Hf4Nb4Mo (space group I4/mmm), -1.2% uniaxial strain along [100]
functional: DFT (PBEsol)
V/N: 18.8 Å3/atom

Al2TeO6 (space group P-31m), -1.5% biaxial strain in the (11-20) plane
functional: r2SCAN meta-GGA
V/N: 9.0 Å3/atom

orthorhombic Hf₄Ru₃Co (space group #47), -1% biaxial strain in the (001) plane
functional: DFT (PBEsol)
V/N: 15.9 Å3/atom

hexagonal V₃MoCo₃Al (space group #187)
functional: PET-OMat-S (machine-learned potential)
V/N: 12.7 Å3/atom

LaCuO3 (space group R-3c)
functional: r2SCAN meta-GGA
V/N: 11.5 Å3/atom
measured: volume 11.54 Å³/atom (diffraction)

orthorhombic AuI (space group #63)
functional: vdW-DF2
V/N: 40.1 Å3/atom
measured: AuI (P42/ncm): volume 32.48 Å³/atom (diffraction)

orthorhombic C₂Cl₄N₃P (space group #63)
functional: rVV10
V/N: 19.0 Å3/atom

tetragonal CoPtCu₃Al₃ (space group #99)
functional: MACE-MPA-0 (machine-learned potential)
V/N: 12.8 Å3/atom

tetragonal CoAg₂ (space group #139)
functional: EAM (force field)
V/N: 15.2 Å3/atom

orthorhombic VNO₂F₆ (space group #65), at 1 GPa
functional: r²SCAN+D3(BJ)
V/N: 11.5 Å3/atom

tetragonal PdCu₈ (space group #139), +2.4% uniaxial strain along [001]
functional: MEAM (force field)
V/N: 11.9 Å3/atom

rhombohedral NaVS₂ (space group #160), +1% uniaxial strain along [11-20]
functional: DFT (PBEsol)
remark: not the ground state
V/N: 17.6 Å3/atom
measured: unstrained NaVS2 (R3m): volume 16.98 Å³/atom (diffraction)

La4AsSe7 (space group P-4m2)
functional: HISS
V/N: 25.4 Å3/atom

tetragonal Ca₂CdH₆ (space group #139)
functional: DFT (PBEsol)
V/N: 10.9 Å3/atom

tetragonal CrCo (space group #123)
functional: r2SCAN meta-GGA
V/N: 10.5 Å3/atom

triclinic C₁₇H₂₂B₁₀ (space group #2)
functional: r²SCAN+D3(BJ)
V/N: 9.0 Å3/atom
measured: volume 9.63 Å³/atom (293 K, diffraction)

tetragonal CdTiGa₂ (space group #123)
functional: HSE06 hybrid DFT
V/N: 16.8 Å3/atom

orthorhombic MoOs₃ (space group #59)
functional: DFT (PBEsol)
V/N: 14.2 Å3/atom

MgPt8 (space group I4/mmm)
functional: r2SCAN meta-GGA
V/N: 15.2 Å3/atom

rhombohedral LaYO₃ (space group #148), +0.75% biaxial strain in the (11-20) plane
functional: HSE06 hybrid DFT
V/N: 16.1 Å3/atom

Y2SiSe (space group R-3m)
functional: DFT (PBEsol)
V/N: 23.7 Å3/atom

orthorhombic MgCd₂SnS₄ (space group #44)
functional: r²SCAN+rVV10
V/N: 25.2 Å3/atom

monoclinic Ca₄FeNi₂C₅ (space group #12)
functional: HSE06 hybrid DFT
remark: not the ground state; doubtful
V/N: 16.2 Å3/atom

Fe5Co2Pt2Ni (space group P4mm), -2.4% biaxial strain in the (100) plane
functional: DFT (PBEsol)
V/N: 11.7 Å3/atom

orthorhombic W₂Si₃Ge (space group #38), +1.2% uniaxial strain along [100]
functional: DFT (PBEsol)
V/N: 13.9 Å3/atom

monoclinic Ir₅NiSi₆ (space group #12)
functional: DFT (PBEsol)
V/N: 13.4 Å3/atom

orthorhombic Ag₁₃In₃ (space group #38)
functional: r2SCAN meta-GGA
V/N: 18.1 Å3/atom

triclinic C₁₈H₄Cl₄N₄S₄ (space group #2), at 2 GPa
functional: HSE06+D3
V/N: 12.6 Å3/atom
measured: C18H4Cl4N4S4 (P-1) at ambient pressure: volume 13.47 Å³/atom (93 K, diffraction)

Zr2BN (space group Cmcm)
functional: HSE06 hybrid DFT
V/N: 12.7 Å3/atom

monoclinic CoRu₅Sn₆ (space group #12)
functional: BEEF-vdW
remark: doubtful
V/N: 20.0 Å3/atom

Mg2Be2Zn3S7 (space group Cm)
functional: DFT (PBEsol)
V/N: 18.5 Å3/atom

trigonal InGaN₂ (space group #156)
functional: DFT-LDA
V/N: 13.2 Å3/atom